Calculated properties

Co3Ga2In2 (R-3m) by PBEsol+DMFT => calculated band gap 0.00 eV
dibarium trisilicate (P21), -0.75% biaxial strain parallel to (001) by PBEsol+D3(BJ) => volume 14.8 Å³ per atom; vs measured: unstrained Ba2Si3O8 (P21): volume = 15.67 Å³/atom (diffraction)
Al5NiAgBa (C2/m) by DFT (r2SCAN) => density of states within about 0.4 eV of the Fermi level 0.300 states/eV per atom
Hg3SnCd2Te6 (Cm), external pressure of 4 GPa by DFT (PBEsol) => volume 26.0 Å³ per atom
Cd2CaK2Te4 (C2/m) by DFT (PBEsol) => hole mass (harmonic mean over directions) 0.511 m_e
CoRuGe2Si2 (R-3m) by MVS => density of states within about 0.2 eV of the Fermi level 0.295 states/eV per atom
Ge4SSeTe2 (R3m), R3m ordering, 20% unlike pairs by DFT (r2SCAN) => calculated band gap 0.41 eV
In4Gd (P21/m) by hybrid DFT (HSE06) => magnetic moment 1.46 μB per atom